First-principles data

PBE gives GeSi9 (space group I-4) a density of 2.608 g/cm³, a mean distance to the nearest neighbour of 2.372 Å, a lattice constant a of 8.685 Å, a lattice constant c of 5.493 Å and a mean distance from the Ge site to its 4 nearest neighbours of 2.419 Å.

r2SCAN+D3(BJ) predicts that AgAlO2 (space group P63/mmc) (at 8 GPa) has a density of 6.636 g/cm³, a mean distance to the nearest neighbour of 1.934 Å and a shortest distance from Ag to another atom of 2.075 Å.

When CrP (Pnma) is measured, the density is 5.46 g/cm³ (MnP type, powder, direct density measurement) and a = 5.36, b = 3.11, c = 6.02 Å (on the paper's own axes). PBEsol predicts that MnP-type CrP has a density of 5.875 g/cm³, a mean distance to the nearest neighbour of 2.283 Å, a lattice constant a of 5.280 Å, a lattice constant b of 3.016 Å, a lattice constant c of 5.889 Å and a mean distance from the Cr site to its 6 nearest neighbours of 2.334 Å.

Measurements on Sb8Te9 (R-3m) find a = 4.274, c = 102.69 Å (293 K, diffraction). PBE+D3(BJ) predicts that Sb8Te9 (space group R-3m) has a density of 6.630 g/cm³, a mean distance to the nearest neighbour of 3.023 Å, a lattice constant a of 4.285 Å, a lattice constant c of 100.3 Å and a mean distance from the Sb site to its first shell of neighbours of 3.058 Å.

PBE predicts that GaAl2BN4 (space group Fmm2) has a density of 4.103 g/cm³, a mean distance to the nearest neighbour of 1.753 Å, a lattice constant a of 5.997 Å, a lattice constant b of 12.02 Å and a lattice constant c of 8.556 Å.

PBE predicts that TiMoCoPt (space group F-43m) (remark: not the ground state) has a density of 11.62 g/cm³, a mean distance to the nearest neighbour of 2.643 Å, a lattice constant a of 6.103 Å and a mean distance from the Pt site to its 8 nearest neighbours of 2.643 Å.

r2SCAN predicts that Hf2ZrNbO8 (space group Cmmm) has a density of 7.466 g/cm³, a mean distance to the nearest neighbour of 2.058 Å, a lattice constant a of 6.812 Å, a lattice constant b of 6.875 Å, a lattice constant c of 6.355 Å and a mean distance from the Nb site to its 6 nearest neighbours of 2.054 Å.

r2SCAN gives LiIrGa2 (space group Fm-3m) (+3% biaxial strain in the (001) plane) a density of 10.12 g/cm³, a mean distance to the nearest neighbour of 2.626 Å, a shortest distance from Ga to its first shell of neighbours of 2.626 Å, a longest distance from Ga to its first shell of neighbours of 2.626 Å and a strain normal to the (001) plane of -4.501 %.

Experimentally, CsF (Fm-3m) has a density of 4.64 g/cm³ (single crystal) and a = 6.01 Å (rock-salt, 298 K). PBEsol predicts that rocksalt CsF has a density of 4.777 g/cm³, a mean distance to the nearest neighbour of 2.978 Å, a lattice constant a of 5.955 Å and a mean distance from the Cs site to its 6 nearest neighbours of 2.978 Å.

In experiments on VCo2Sn (Fm-3m), a = 5.98 Å (diffraction). PBE gives full-Heusler VCo2Sn a density of 8.751 g/cm³, a mean distance to the nearest neighbour of 2.607 Å, a lattice constant a of 6.020 Å and a mean distance from the Sn site to its 8 nearest neighbours of 2.607 Å.

PBE predicts that Sb2RuFeO6 (space group R3) has a density of 6.333 g/cm³, a mean distance to the nearest neighbour of 2.027 Å, a lattice constant a of 5.639 Å, a lattice constant c of 14.18 Å and a mean distance from the Sb site to its 6 nearest neighbours of 2.356 Å.

PBEsol gives Cu2GaAlO4 (space group P2/m) a density of 5.723 g/cm³, a mean distance to the nearest neighbour of 1.873 Å, a lattice constant a of 5.054 Å, a lattice constant b of 2.910 Å, a lattice constant c of 5.921 Å and a β of the conventional cell of 106.5 °.

PBEsol gives La2CrMnS6 (space group Fm-3m) a density of 5.001 g/cm³, a mean distance to the nearest neighbour of 2.475 Å, a lattice constant a of 9.152 Å and a mean distance from the Cr site to its 6 nearest neighbours of 2.293 Å.

PBEsol gives MgZn7S8 (space group Pm) a density of 3.897 g/cm³, a mean distance to the nearest neighbour of 2.327 Å, a lattice constant a of 6.604 Å, a lattice constant b of 3.810 Å, a lattice constant c of 12.51 Å and a β of the conventional cell of 90.02 °.

PBE predicts that Mg14AlSb (space group P-6m2) has a density of 2.258 g/cm³, a mean distance to the nearest neighbour of 3.108 Å, a lattice constant a of 6.397 Å, a lattice constant c of 10.14 Å and a mean distance from the Sb site to its 12 nearest neighbours of 3.198 Å.

PBEsol gives Sc5GaN6 (space group C2/m) a density of 4.810 g/cm³, a mean distance to the nearest neighbour of 2.200 Å, a lattice constant a of 13.71 Å, a lattice constant b of 3.138 Å, a lattice constant c of 6.239 Å and a β of the conventional cell of 103.2 °.

PBEsol predicts that Li3Pt (space group Fm-3m) has a density of 6.636 g/cm³.

PBE gives TiVWN3 (space group P3m1) a density of 9.412 g/cm³, a mean distance to the nearest neighbour of 2.097 Å, a lattice constant a of 2.945 Å, a lattice constant c of 7.625 Å and a mean distance from the W site to its 6 nearest neighbours of 2.183 Å.

When LuHg (Pm-3m) is measured, a = 3.607 Å (CsCl type, 298 K). PBE predicts that CsCl-type LuHg (space group Pm-3m) has a density of 12.75 g/cm³, a mean distance to the nearest neighbour of 3.167 Å, a lattice constant a of 3.657 Å and a mean distance from the Hg site to its 8 nearest neighbours of 3.167 Å.

PBEsol predicts that B20 RuGe (space group P213) (-1.5% biaxial strain in the (001) plane) has a density of 10.38 g/cm³, a mean distance to the nearest neighbour of 2.443 Å, a shortest distance from Ge to its first shell of neighbours of 2.443 Å, a longest distance from Ge to its first shell of neighbours of 3.018 Å and a strain normal to the (001) plane of 1.841 %.

In experiments on unstrained SiRu (β, B2, Pm-3m), the density is 8.5 g/cm³. PBEsol predicts that CsCl-type SiRu (space group Pm-3m) (under biaxial strain of -0.8% in the (001) plane) has a density of 8.811 g/cm³, a mean distance to the nearest neighbour of 2.510 Å, a shortest distance from Ru to its first shell of neighbours of 2.510 Å, a longest distance from Ru to its first shell of neighbours of 2.510 Å and a strain normal to the (001) plane of 0.473 %.

r2SCAN gives BaCa2Ti3O9 (space group Cmmm) a density of 4.693 g/cm³, a mean distance to the nearest neighbour of 2.093 Å, a lattice constant a of 5.537 Å, a lattice constant b of 16.54 Å, a lattice constant c of 3.904 Å and a mean distance from the Ca site to its 12 nearest neighbours of 2.740 Å.

PBEsol predicts that InAl2Sb3 (space group P3m1) has a density of 4.808 g/cm³, a mean distance to the nearest neighbour of 2.683 Å, a lattice constant a of 4.430 Å, a lattice constant c of 10.85 Å and a mean distance from the Sb site to its 4 nearest neighbours of 2.714 Å.

PBEsol gives ScAg2Mg (space group Fm-3m) (under biaxial strain of -1.2% in the (110) plane) a density of 6.531 g/cm³, a mean distance to the nearest neighbour of 2.842 Å, a shortest distance from Sc to its first shell of neighbours of 2.852 Å, a longest distance from Sc to its first shell of neighbours of 2.880 Å and a strain normal to the (110) plane of 0.917 %.